{"formula": "hexagonal FeLa6Tl2", "sg": "P-62m", "case": "gap: HSE06", "xc": "Meep, on r2SCAN+rVV10", "best focus (BF) difference between two pitches on the photomask [nm]": 13.9, "contrast for dense lines and spaces on the mask [%]": 93.1}
{"formula": "monoclinic AgGaMgTe3", "sg": "Cc", "xc": "DFT-r2SCAN", "net spin moment [Bohr magnetons per atom]": 0.00}
{"formula": "tetragonal Ge6N11Y3", "sg": "P4bm", "case": "(211) surface", "xc": "DFT-r2SCAN", "remark": "may be polar", "specific surface energy [J/m^2]": 1.69}
{"formula": "tetragonal Mo2O6W", "sg": "P42/mnm", "xc": "r2SCANh", "calculated band gap [eV]": 0.96}
{"formula": "tetragonal AgAl3As2Te2", "sg": "P-4m2", "xc": "HSEsol", "calculated E_g (direct) [eV]": 1.55, "calculated band gap including spin-orbit coupling [eV]": 1.38, "density [g/cm³]": 4.75, "formation energy with respect to competing phases [meV per atom]": 31}
{"formula": "monoclinic RbSb2Sn2", "sg": "C2/m", "xc": "r2SCAN+rVV10", "CIELAB a* − b*": 11}
{"formula": "Sr2P2Se6", "sg": "P21/c", "xc": "r2SCAN+rVV10", "average sound velocity v_m [km/s]": 2.11, "fastest elastic wave speed in any crystal direction [km/s]": 3.84, "lowest elastic wave velocity along any direction [km/s]": 1.56, "polycrystalline acoustic impedance [MRayl]": 15.5, "amorphous limit of the lattice thermal conductivity at room temperature from the Cahill model [W/m-K]": 0.44}
{"formula": "hexagonal MgN3Ta2", "sg": "P63/mcm", "xc": "DFT-r2SCAN", "remark": "only rough, in a semimetal", "E_p,mid/E_p,max of the three principal plasma energies": 1}
{"formula": "tetragonal CdO5Sr4", "sg": "I4/m", "xc": "DFT-r2SCAN", "E_f [eV per atom]": -2.62}
{"formula": "tetragonal niobium tetratelluride", "sg": "P4/mcc", "xc": "r2SCAN+rVV10", "K_0 [GPa]": 42}
{"formula": "monoclinic Se3Zr2", "sg": "C2/m", "case": "(10-1) surface", "xc": "r2SCAN+rVV10", "specific surface energy [J/m^2]": 0.65}
{"formula": "delafossite copper(I) ferrite", "sg": "R-3m", "experimental value": "volume 11.41 Å³/atom (diffraction)", "xc": "r2SCAN+U", "atomic volume [A^3/atom]": 11.4}